DFT results

| Compound | Symmetry | System | Theory | Result | experimental value |
|---|---|---|---|---|---|
| NiBr2 | - | sheet | r²SCAN | a 3.665 Å; mean NN distance 2.547 Å; vertical distance between the top and bottom atoms 2.835 Å | - |
| GeSi3 | P3m1 | - | B3LYP | calculated energy band gap 1.7 eV | - |
| TaZrHfN3 | P2_1/m | - | GGA-PBE | mean Ta-site bond distance (CN = 6) 2.243 Å | - |
| MnCdCl4 | - | ultrathin sheet, uniaxial ΔL/L0 = +2% along the in-plane direction orthogonal to a shortest lattice vector | GGA-PBE | calculated energy band gap 1.9 eV | - |
| NbTaAsP | Imm2 | - | GGA-PBE | mean atomic volume 17 A^3/atom | - |
| GaIn2AlO6 | R3 | -1.5% (0001) biaxial strain | MACE-MPA-0 (machine-learned potential) | strain energy per atom 6.049 meV atom⁻¹; mean in-plane stress σ∥ (positive = tensile) -5.871 GPa | - |
| CuO | P42/mmc | - | RPBE+U | mean atomic volume 12 A^3/atom | CuO (C2/c): volume 9.85 Å³/atom (diffraction) |
| potassium tetrasilicate | P-1 | [100] axis strained by -2.4%, remaining dimensions unchanged | GGA-PBEsol | strain energy per atom 2.168 meV atom⁻¹; longitudinal stress in uniaxial tension (+) or compression (−) -1.492 GPa | - |